{"formula": "TiIn2F6", "sg": "P-3m1, trigonal", "case": "under uniaxial strain of +1.6% in the [1-100] direction", "xc": "r²SCAN", "volume per atom [A^3/atom]": 16.0}
{"formula": "In2Ru8Sc5Zr", "sg": "P2/m, monoclinic", "xc": "GGA-PBEsol", "volume per atom [A^3/atom]": 16.1}
{"formula": "Ti3TaTl2C2", "sg": "P3m1", "case": "at 3 GPa", "xc": "HSE", "volume per atom [A^3/atom]": 14.9}
{"formula": "SnMgKRbTe4", "sg": "P422, tetragonal", "xc": "HSE", "volume per atom [A^3/atom]": 36.2}
{"formula": "Ti4C2TeSe", "sg": "P-6m2, hexagonal", "xc": "r2SCAN+rVV10", "volume per atom [A^3/atom]": 14.2}
{"formula": "Cs2SiH6", "sg": "Fm-3m, cubic", "case": "under uniaxial strain of -1% in the [001] direction", "xc": "HSE", "volume per atom [A^3/atom]": 17.2}
{"formula": "HgF", "sg": "I4/mmm", "xc": "r2SCAN+D3(BJ)", "volume per atom [A^3/atom]": 18.0, "experiment": "volume 18.25 Å³/atom (diffraction)"}
{"formula": "Au2Ag3Pd5Mg2", "sg": "Cm, monoclinic", "case": "under 2.5 GPa pressure", "xc": "PET-OMat-S (machine-learned potential)", "volume per atom [A^3/atom]": 16.2}
{"formula": "2H-NbS2", "sg": "P63/mmc", "case": "-2% uniaxial strain along [11-20]", "xc": "rev-vdW-DF2", "volume per atom [A^3/atom]": 18.6}
{"formula": "SrAs2Se3S", "sg": "P1, triclinic", "case": "P1-type order, 54% pairs of dissimilar atoms", "xc": "r²SCAN", "volume per atom [A^3/atom]": 28.9}
{"formula": "FePt6Ni", "sg": "P4/mmm", "case": "+3% biaxial strain in the (001) plane", "xc": "MACE-MPA-0 (machine-learned potential)", "volume per atom [A^3/atom]": 15.1}
{"formula": "GaNiCr4C2", "sg": "P-6m2, hexagonal", "case": "under uniaxial strain of +1.5% in the [11-20] direction", "xc": "LDA", "volume per atom [A^3/atom]": 10.2}